Simulation summary

ScAlN2 (P4/mmm) by SCAN => calculated minimum direct band gap 1.122 eV
LiMnPO4 (Pnma) by DFT (PBEsol) (remark: not the ground state) => maximum site-projected spin moment 4.502 Bohr magnetons; vs measured: ordered moment = 4.29 μB (olivine, for Mn)
trigonal HfSnS₂Se₂ (P3m1, No. 156), under an applied pressure of 4 GPa by DFT-LDA => volume per atom 21 A^3/atom
tetragonal BaAl₄ intermetallic (I4/mmm, No. 139), under an applied pressure of 4 GPa by r2SCAN meta-GGA => volume per atom 22 A^3/atom
hexagonal tungsten molybdenum selenide (W₃MoSe₈) (P-6m2, No. 187), (0001) plane strained biaxially by +1% by GFN1-xTB (tight binding) => m_h* (harmonic average over directions) 0.781 m₀, elastic strain energy 2.264 meV/atom, average in-plane stress (tensile positive) 1.843 GPa
Zn3Bi2 (Pn-3m) by PET-OMAD-S (machine-learned potential) (remark: without LO-TO splitting) => highest-frequency Γ mode without LO–TO splitting 139 cm⁻¹
trigonal NbSiC₂ (P3m1, No. 156), +1.5% axial strain in the [1-100] direction by DFT (PBEsol) => unit cell dimension a 3.221 Å, cell length c 16.44 Å, calculated density 4.935 g/cm3, mean nearest-neighbour distance 1.957 Å, shortest Nb nearest-neighbour distance 2.036 Å, maximum distance from Nb to its first-shell neighbors 2.159 Å
rutile TiO₂ (P4₂/mnm, No. 136) by GW (G0W0 from PBE) => calculated minimum direct band gap 3.268 eV; vs measured: smallest direct gap = 3.2 eV (rutile)
trigonal strontium hafnium lead oxide (Sr₃Hf₂PbO₉) (P-3m1, No. 164) by SevenNet-0 (machine-learned potential) (remark: without LO-TO splitting) => highest-frequency Γ mode without LO–TO splitting 812 cm⁻¹
SrLaZnTaO6 (F-43m) by r2SCAN meta-GGA (remark: doubtful: it includes the strain energy of another functional's geometry) => heat of formation -3.0 eV/atom
orthorhombic ruthenium carbide (Ru₃C) (Cmcm, No. 63), under an applied pressure of 6 GPa by DFT (PBE) => volume per atom 12 A^3/atom
orthorhombic Ga₂PAs (Pmn2₁, No. 31), +1.6% axial strain in the [010] direction by DFT (PBEsol) => maximum distance from Ga to its first-shell neighbors 2.462 Å, mean transverse strain ε_trans -0.361 %
tetragonal K₂Cd₂Cl₃I₃ (P-4m2, No. 115) by DFT (PBE) => effective mass of electrons 0.30 m₀
trigonal Ca₃O₂Se (P-3m1, No. 164) by r2SCAN meta-GGA => heat of formation -2.7 eV/atom
rocksalt AgCl, (111) plane strained biaxially by +1.6% by DFT (PBE) => wavenumber of the lowest-lying optical phonon at the Brillouin zone centre (negative if imaginary) 81.60 cm⁻¹
KMgBi (P4/nmm) by DFT-LDA => heat of formation -0.6 eV/atom
tetragonal strontium calcium titanium oxide (SrCaTi₂O₆) (I-42m, No. 121) by DFT (PBEsol) (remark: doubtful) => m_h* (harmonic average over directions) 1.871 m₀
tetragonal Al₅P₄As (I-4, No. 82), uniaxial ε_[001] = +2.4%, ε_⊥ = 0 by GFN1-xTB (tight binding) => elastic strain energy 3.851 meV/atom, σ (uniaxial, tension positive) 2.338 GPa
hexagonal CuNi₃In₂ intermetallic (P-6m2, No. 187), (0001) biaxial strain, ε_∥ = +1%, ε_⊥ = 0 by DFT (PBEsol) (remark: doubtful) => average DOS within approximately ±0.2 eV of the Fermi level 0.490 states/eV per atom, average in-plane stress (tensile positive) 2.914 GPa
trigonal Ga₃P₂As (P3m1, No. 156) by GFN1-xTB (tight binding) => elastic stiffness coefficient c44 32.21 GPa, Hill-averaged Poisson ratio 0.267, Vickers hardness (empirical model) 5.403 GPa, polycrystalline P-wave velocity 5.195 km s⁻¹, transverse acoustic velocity v_T in polycrystalline form 2.929 km s⁻¹, Debye temperature derived from elastic moduli 341.3 K
24R-SiC (R3m), -2.4% biaxial strain in the (0001) plane by DFT (PBE) => calculated bandgap energy 1.6 eV; vs measured: unstrained SiC (24R, R3m): band gap = 2.73 eV
PdS2 (Pbca), +1.6% biaxial strain in the (010) plane, other dimensions held by optB88-vdW => calculated bandgap energy 0.0 eV; vs measured: unstrained PdS2 (Pbca): band gap = 0.7 eV
hexagonal potassium lead arsenide (KPbAs) (P6₃/mmc, No. 194), in the unit cell of KHgAs by DFT (PBEsol) => average DOS within approximately ±0.2 eV of the Fermi level 0.491 states/eV per atom
tetragonal sodium lanthanum titanium oxide (NaLaTi₂O₆) (P4/mmm, No. 123), shear strain of +2.25% between the [110] and [001] directions by DFT (PBEsol) (remark: doubtful) => m_h* (harmonic average over directions) 1.216 m₀